First-principles data

PBE+rVV10L gives Hf1 O8 Ti1 V2 (Imm2, orthorhombic) (-0.8% (001) biaxial strain) a net spin moment of 0.17 μB/atom.
DFT-LDA predicts that MgMnTe2 (P-4m2) (+2.4% uniaxial strain along [001]) has a net spin moment of 0.00 μB/atom.
DFT (PBEsol) gives Co1 Cu3 (P-6m2, hexagonal) a net spin moment of 0.39 μB/atom.
r2SCAN meta-GGA gives stannite Cu2MnSnS4 (I-42m) a net spin moment of 0.62 μB/atom. When it is measured, the saturation moment per atom is 0.5875 μB (in a saturating field, 1.4 K, vibrating-sample magnetometry).
WC gives Mn1 Se3 Sn1 (R3, rhombohedral) (-1% uniaxial strain parallel to [0001]) a net spin moment of 0.70 μB/atom.
LDA+U gives NiWO4 (P2/c) (remark: not the ground state) a net spin moment of 0.33 μB/atom.
DFT (PBEsol) predicts that a sheet of ReTe2 (on the lattice of WTe2) has a net spin moment of 0.28 μB/atom.
WC+U gives cubic Sr2NiWO6 (Fm-3m) a net spin moment of 0.20 μB/atom.
DFT-LDA predicts that VCl3 (R-3) has a net spin moment of 0.50 μB/atom.
DFT (PBE) gives Fe2 Pd1 Pt1 (P4/mmm, tetragonal) (↑↓↑↓ spin stacking of (001) planes) a net spin moment of 0.00 μB/atom.
RPBE gives MoCrS6 (Fm-3m) a net spin moment of 0.15 μB/atom.
RPBE gives Cu1 Mn2 Zn1 (P4/mmm, tetragonal) (remark: not the ground state) a net spin moment of 1.76 μB/atom.
DFT-LDA gives S3 Se1 Sn1 V1 (P3m1, trigonal) (P = 6 GPa) a net spin moment of 0.00 μB/atom.
DFT (PBEsol) predicts that PbFe2OS2 (Pmmn) (on the lattice of BaFe2OS2) has a net spin moment of 1.31 μB/atom.
r2SCAN meta-GGA predicts that Fe2 N3 (P-3m1, trigonal) has a net spin moment of 1.00 μB/atom.
revPBE gives Ba3 Mn2 N6 Sr3 (P-6, hexagonal) (+1.5% (0001) biaxial strain) a net spin moment of 0.15 μB/atom.